- intermetallic Ca$_{3}$Ag$_{2}$Zn$_{7}$ [#12]: N12 density of states within about 0.4 eV of the Fermi level 0.465 states/eV per atom
- C15 Cr$_{2}$Ti: LDA density of states within about 0.4 eV of the Fermi level 0.695 states/eV per atom
- AgAlO2 [I-42d], neutral O interstitial, 32-atom cell, from the pure elements: r2SCAN defect formation energy 1.44 eV
- strontium stannate [#74], P atom occupying an O lattice site (PO) (4-fold site), doped with 4.17% phosphorus: HSE06 calculated widest gap near the Fermi level 1.511 eV, calculated gap between filled and empty levels 1.511 eV, net spin moment of the cell 1 μB, largest spin moment on one atom 0.357 μB; vs experiment: undoped SrSnO3 (Pnma): band gap = 3.9 eV (powder, 295 K, UV-Vis-NIR reflectance)
- LaMnIn5 [P4/mmm]: WC density of states within about 0.4 eV of the Fermi level 0.594 states/eV per atom, spin polarisation near the Fermi level -26.58 %, largest spin moment on one atom 3.063 μB
- Nb5Sn [Cmmm], (100) surface, 9.2 Å film: HSE03 (remark: doubtful: it includes the strain energy of another functional's geometry) surface energy 2.17 J/m2
- ordered CsMg$_{0.5}$Zn$_{0.5}$AgS$_{2}$ [#21]: optB88-vdW (remark: doubtful) hole mass (harmonic mean over directions) 0.785 m_e
- Cd$_{6}$Te$_{5}$Se [#23]: HSE06 calculated band gap 0.91 eV
- In2S [P31m], (10-10) surface, 17.1 Å film: LDA (remark: doubtful: the gap is so narrow that the bands may be crossed or inverted) calculated smallest direct gap 0.297 eV
- Sc5CoAg4 [P4/mmm], (110) surface, 9.2 Å film: HSE06 calculated band gap 0.00 eV
- InSbSSe$_{2}$, neutral Se-site vacancy (VSe) (next to 3 Sb) in a sheet, 35-atom supercell, elemental reference states: r2SCAN defect formation energy 1.49 eV
- intermetallic Au$_{2}$Ag$_{3}$In$_{2}$ [#12], Cu atom occupying an Ag lattice site (CuAg) (next to 5 Ag, 4 Au and 3 In), substitution level 1/12: HISS density of states within about 0.4 eV of the Fermi level 0.214 states/eV per atom
- zirconium triselenide [#11]: r2SCAN+D3(BJ) volume 24.0 Å³/atom; vs experiment: volume = 23.74 Å³/atom (diffraction)
- sodium lithium lead antimonide Na$_{2}$Li$_{2}$PbSb$_{2}$, thin (10$\bar{1}$1)-oriented layer, slab thickness of about 8 Å, indexed in the ordered cell, Li atoms nearest the surface replaced with In: HSE06 electron affinity 3.55 eV
- InSbSe [#6], 2D sheet, 1-layer-thick film: PBEsol+D3 (remark: doubtful: it includes the strain energy of another functional's geometry) energy of formation -0.17 eV/atom
- Sr$_{2}$H$_{3}$B$_{5}$O$_{11}$ [#5], neutral H-site vacancy (VH) (2-fold site), calculated in a cell of 42 atoms: HSE06 mean outward shift of the defect site's first shell of neighbours 0.050 Å, largest shift of a host atom 2.053 Å
- niobium molybdenum arsenide NbMoAs$_{2}$ [#7]: PET-MAD-S 1.6 (machine-learned potential) energy of formation -0.52 eV/atom
- calcium zinc germanide CaZn$_{4}$Ge$_{3}$ [#123], neutral Ge-site vacancy (VGe) (8-fold site), calculated in a cell of 32 atoms: r2SCAN+D3(BJ) (remark: doubtful) density of states within about 0.4 eV of the Fermi level 0.227 states/eV per atom
- ordered ZnS$_{0.25}$Se$_{0.5}$Te$_{0.25}$ [#38], neutral Zn-site vacancy (VZn) (next to 2 Se and 2 Te), calculated in a cell of 32 atoms: HSE06 (remark: doubtful: the k-mesh, or the interpolation on it, may be too coarse) calculated gap between filled and empty levels 0.074 eV
- barium platinum phosphide BaPt$_{2}$P [#70]: HSE06 density of states within about 0.4 eV of the Fermi level 0.266 states/eV per atom
- gadolinium thallium selenide GdTlSe$_{2}$ [#166]: HSEsol calculated band gap 1.28 eV
- manganese ruthenium bismuth phosphide MnRuBi$_{2}$P$_{2}$ [#6]: PBEsol+DMFT largest lasting moment of a d shell in the paramagnet 2.954 μB, largest instantaneous moment of a d shell 3.220 μB
- GaAl5N3P3 [P3m1], Te substituting for P (next to 4 Al), 1 in 12: HSE06 calculated gap between filled and empty levels 0.000 eV
- Al$_{3}$NiRh$_{2}$Zr$_{2}$Hf [#8]: N12-SX density of states within about 0.4 eV of the Fermi level 0.387 states/eV per atom